Simulation summary

[SOGGA] RbKNaAgF6 (F-43m): mean atomic volume = 15.7 Å^3/atom
[DFT-PBEsol] GdScSi (No. 139), under biaxial strain of +4.5% in the (001) plane: mean atomic volume = 23.9 Å^3/atom
[MS-B86bl] ordered Sn1.5Si1.5Pb (No. 156), at a pressure of 3 GPa: mean atomic volume = 29.1 Å^3/atom
[DFT-PBEsol] LaY2RhPd2Ge3 (No. 38): mean atomic volume = 19.3 Å^3/atom
[rev-vdW-DF2] MgZrCu (P4/nmm): mean atomic volume = 18.9 Å^3/atom
[SCAN] cubic CsPbBr3 (No. 221), uniaxial [110] strain of +0.5%: mean atomic volume = 41.5 Å^3/atom; vs observed: unstrained CsPbBr3 (Pm-3m): volume 40.45 Å³/atom (diffraction)
[GFN1-xTB (tight binding)] Ga2AlAs3 (No. 119), under biaxial strain of +1.2% in the (001) plane: mean atomic volume = 23.5 Å^3/atom
[PET-OMat-S (machine-learned potential)] Al4Se3S2 (C2/m): mean atomic volume = 20.0 Å^3/atom
[DFT-PBEsol] MgGa2HfO6 (No. 146), uniaxial [0001] strain of +1.5%: mean atomic volume = 10.6 Å^3/atom
[rev-vdW-DF2] ordered GaTe0.5S0.5 (No. 160), uniaxial [1-100] strain of -3%: mean atomic volume = 25.8 Å^3/atom
[GFN1-xTB (tight binding)] Si5C (No. 10), under biaxial strain of -0.75% in the (001) plane: mean atomic volume = 17.7 Å^3/atom
[DFT-PBEsol] Sc2YSe (R3m): mean atomic volume = 24.4 Å^3/atom
[PET-OMat-S (machine-learned potential)] Ag2Al (No. 59), under biaxial strain of -1.5% in the (001) plane: mean atomic volume = 16.9 Å^3/atom
[BEEF-vdW] ordered SnTaTe0.25Se0.75 (No. 107): mean atomic volume = 24.7 Å^3/atom
[DFT-PBEsol] SrZn6 (P4/mmm): mean atomic volume = 19.1 Å^3/atom
[DFT-PBEsol] CaIn5O8 (No. 216), at a pressure of 5 GPa: mean atomic volume = 13.8 Å^3/atom
[DFT-PBEsol] ordered HfSi1.5Ge0.5 (No. 38): mean atomic volume = 16.3 Å^3/atom
[r2SCAN+D3(BJ)] alpha-KrF2, at a pressure of 0.5 GPa: mean atomic volume = 17.4 Å^3/atom
[rSCAN] Ca2AuO2Cl (No. 166), under biaxial strain of -2% in the (0001) plane: mean atomic volume = 18.4 Å^3/atom
[rVV10] C2H6O2S (No. 63) (remark: doubtful: two programs disagree under rVV10): mean atomic volume = 9.1 Å^3/atom; vs observed: volume 9.22 Å³/atom (4 K, diffraction)
[SCAN+rVV10] rock-salt GeTe, at a pressure of 2 GPa: mean atomic volume = 25.0 Å^3/atom; vs observed: GeTe (Fm-3m) at ambient pressure: volume 27.27 Å³/atom (diffraction)
[MACE-MPA-0 (machine-learned potential)] LiSc2BiO6 (No. 146), R3 ordered phase, 12% dissimilar pairs: mean atomic volume = 13.0 Å^3/atom
[DFT-PBEsol] Ca4N2HBr (No. 166): mean atomic volume = 17.7 Å^3/atom
[MACE-MPA-0 (machine-learned potential)] ScCsSe2O8 (P-3m1): mean atomic volume = 19.9 Å^3/atom
[hybrid DFT (HSE06)] LaTaO4 (I41/a): mean atomic volume = 14.1 Å^3/atom; vs observed: LaTaO4 (Cmc21): volume 13.72 Å³/atom (diffraction)
[DFT (r2SCAN)] Rh4AuMg3 (No. 141): mean atomic volume = 14.9 Å^3/atom
[r2SCAN-L] Zr3Ru2Pt (No. 123), under biaxial strain of +2% in the (001) plane: mean atomic volume = 18.2 Å^3/atom
[hybrid DFT (HSE06)] Zn5Ir6Al (No. 71), uniaxial [100] strain of +2%: mean atomic volume = 13.7 Å^3/atom
[DFT-PBEsol] ZrMo2Mn (F-43m): mean atomic volume = 15.3 Å^3/atom
[CHGNet 0.3.0+D3(BJ) (machine-learned potential)] C4H4N2O3 (No. 2), at a pressure of 1.5 GPa: mean atomic volume = 8.0 Å^3/atom; vs observed: C4H4N2O3 (P-1) at ambient pressure: volume 9.08 Å³/atom (150 K, diffraction)
[hybrid DFT (HSE06)] La3CuTiS7 (No. 173): mean atomic volume = 22.9 Å^3/atom
[PBEsol+D3(BJ)] C10H2F4O2Se (No. 2): mean atomic volume = 11.4 Å^3/atom